DFT results

## MoTaSe4 [P-6m2]
LDA results
density of states N(E) averaged over approximately EF ± 0.2 eV: 0.445 states/eV per atom

## Hf2NbO6 [P-3m1], -3.6% uniaxial strain along [0001], other dimensions held
GGA-PBE results
remark: doubtful
strain energy Es: 15.81 meV per atom

## BaSrP4O12 [P2/m]
HSE06@PBE results
calculated VBM–CBM gap: 7.0 eV

## tetragonal Pb2HfZrO6 [No. 123]
r²SCAN results
remark: doubtful
average electron effective mass: 0.29 m_0

## cubic RbPbI3
SevenNet-l3i5 (machine-learned potential) results
remark: without LO-TO splitting
highest phonon wavenumber at q = 0 (without LO–TO splitting): 69 cm⁻¹

## hexagonal HfLu [No. 187], at the lattice parameters of HfZr
GGA-PBE results
density of states N(E) averaged over approximately EF ± 0.2 eV: 1.226 states/eV per atom
mean magnitude of the group velocity on the Fermi surface: 2.822 10⁵ m/s

## tetragonal LaGaGe [No. 109]
GGA-PBEsol results
lowest Γ-point phonon frequency excluding acoustic modes (imaginary reported as negative): -37.73 cm⁻¹

## orthorhombic SnGeSeTe [No. 25], (001) biaxial strain, ε = +0.75%
GGA-PBE results
strain energy Es: 0.856 meV per atom
average in-plane stress (tensile positive): 0.628 GPa

## PbHgSe2, two-dimensional (2D) nanosheet
GGA-PBEsol results
remark: doubtful
VBM depth below vacuum: 5.7 eV

## A-type Y2O3 [No. 164], (0001) biaxial strain, ε = -0.5%
HSE06@PBE results
calculated VBM–CBM gap: 5.9 eV
experiment: unstrained Y2O3 (Ia-3): band gap = 5.6 eV (approximate)

## hexagonal ScCo3P2 [No. 191]
GGA-PBE results
cell parameter a: 5.011 Å
unit cell dimension c: 3.428 Å
calculated density: 6.319 g/cm³
mean distance to the closest neighbouring atom: 2.351 Å
min. Sc–1NN distance: 2.893 Å
longest Sc–neighbour distance in the first coordination sphere: 3.428 Å

## AlCl3 [C2/m], at 4 GPa
r²SCAN results
calculated VBM–CBM gap: 5.5 eV

## TaN [P63/mmc], -1.5% biaxial strain in the (11-20) plane, other dimensions held
r²SCAN results
mean distance to the closest neighbouring atom: 2.183 Å
min. N–1NN distance: 2.183 Å
longest N–neighbour distance in the first coordination sphere: 2.193 Å

## trigonal ordered MoSe1.25Te0.75 [No. 156]
PBE+D3(BJ) results
remark: doubtful: the gap is so narrow that the bands may be inverted
average electron effective mass: 0.64 m_0

## rhombohedral Eu5Ni2B6 [No. 166]
PBE+U results
calculated E_CBM − E_VBM over the mesh k-points only (may exceed the true Eg, taken as 0 if below 0.1 eV): 0.00 eV

## hexagonal ZrSiC2 [No. 186]
HSE06@PBE results
calculated VBM–CBM gap: 1.6 eV

## orthorhombic ordered Cs0.75Rb0.25Cl [No. 65], uniaxially strained by +2% along [010]
GGA-PBEsol results
calculated VBM–CBM gap: 4.7 eV

## Li4SrSe2Br2 [P4/mmm]
SevenNet-0+D3(BJ) (machine-learned potential) results
Voigt–Reuss–Hill shear modulus: 11.97 GPa
isotropic Young's modulus in the Voigt–Reuss–Hill (VRH) scheme: 31.40 GPa
C11: 51.05 GPa
C12: 22.07 GPa
C13: 17.87 GPa
C33: 36.93 GPa

## rock-salt InN [Fm-3m], started as rocksalt
GGA-PBE results
volume per atom: 13 Å^3/atom
experiment: InN (P63mc): volume = 15.39 Å³/atom (diffraction)

## Ti3VO8 [Cmmm], +2.4% biaxial strain in the (001) plane
GGA-PBEsol results
longest V–neighbour distance in the first coordination sphere: 1.995 Å
strain along the (001) plane normal: -1.429 %

## orthorhombic MnFe2 [No. 69], (001) biaxial strain, ε = -1.5%
GGA-PBEsol results
magnetic moment: 1.6 μ_B/atom

## rutile MoO2, uniaxially strained by +3.6% along [001]
GGA-PBE results
largest on-site spin moment: 1.139 μB
strain energy Es: 15.29 meV per atom
σ (uniaxial, tension positive): 12.12 GPa

## cubic LuReNiAl [No. 216]
GGA-PBE results
density of states N(E) averaged over approximately EF ± 0.2 eV: 0.800 states/eV per atom

## TiCu3O4 [P2/m]
GGA-PBEsol results
magnetic moment: 0.1 μ_B/atom